When V2CdP2 (P4mm) (at 10 GPa) is calculated with PET-OMat-S (machine-learned potential), the volume is 16.7 Å³/atom.

When Ga2SeS (P63mc) is calculated with PBE+D3(BJ), the volume is 23.0 Å³/atom.

When WVN2 (Pmm2) is calculated with LAK, the volume is 9.6 Å³/atom.

We ran PBEsol on Sr$_2$PbNbO$_6$ (No. 123) and found that its volume is 14.6 Å³/atom.

We ran PBE on Al4Te2SeS (Pm) (+1% biaxial strain in the (100) plane) and found that its volume is 29.4 Å³/atom.

When Bi2RuFeO6 (C2/m) is calculated with r2SCAN, the volume is 12.7 Å³/atom.

When La2VRuO6 (P4/mmm) is calculated with PET-OMat-S (machine-learned potential) (remark: not the ground state), the volume is 12.5 Å³/atom.

When BaMgFeH6 (F-43m) is calculated with PBE, the volume is 10.9 Å³/atom.

We ran PBE on L10 FeNi (P4/mmm) and found that its volume is 11.4 Å³/atom. In the lab, it shows a volume of 11.49 Å³/atom (diffraction).

We ran PBE on SnIn2ZrO6 (R32) and found that its volume is 13.9 Å³/atom.

We ran SevenNet-0 (machine-learned potential) on AlSc$_6$InN$_8$ (No. 12) and found that its volume is 11.3 Å³/atom.

We ran PBEsol on MgTe (No. 186) and found that its volume is 33.3 Å³/atom.

When ordered Ge$_{0.75}$Si$_{0.25}$O$_2$ (No. 148) (-0.8% axial strain in the [1$\bar{1}$00] direction) is calculated with rigid-ion Morse (force field), the volume is 8.7 Å³/atom.

When C15 ZrV$_2$ (-3.6% (001) biaxial strain) is calculated with r2SCAN, the volume is 16.3 Å³/atom. Experiment gives unstrained ZrV2 (Fd-3m) a volume of 17.23 Å³/atom (diffraction).

We ran PBEsol on InBP$_2$ (No. 160) and found that its volume is 17.9 Å³/atom.

We ran EAM (force field) on Ag$_4$CuAl$_5$ (No. 187) (remark: doubtful: it relaxed to a cell whose proportions differ from the given one's by over 8%) and found that its volume is 16.3 Å³/atom.

When CuGaO$_2$ (No. 160) is calculated with PBE, the volume is 12.6 Å³/atom. When CuGaO2 (R-3m) is measured, the volume is 11.32 Å³/atom (diffraction).

When Sn2GeSiO8 (Cmmm) (-1.2% uniaxial strain along [001]) is calculated with MACE-MPA-0 (machine-learned potential), the volume is 10.6 Å³/atom.

We ran LDA on Zr2Fe3Ge (P63/mmc) (-2.4% biaxial strain in the (0001) plane) and found that its volume is 13.4 Å³/atom.

We ran LDA on Pb$_2$ZrTiO$_6$ (No. 25) and found that its volume is 13.2 Å³/atom.

We ran PBE on ZrWSe$_8$ (No. 89) and found that its volume is 23.6 Å³/atom.

When TaVN$_2$ (No. 187) (-1% (0001) biaxial strain) is calculated with PET-OMAD-S (machine-learned potential), the volume is 9.4 Å³/atom.

We ran AM05 on Au$_3$Cd (No. 221) (under 6 GPa) and found that its volume is 16.8 Å³/atom. When Au3Cd (P4/mmm) at ambient pressure is measured, the volume is 17.46 Å³/atom (diffraction).

We ran PBE on K$_2$WCl$_6$ (No. 225) and found that its volume is 27.7 Å³/atom.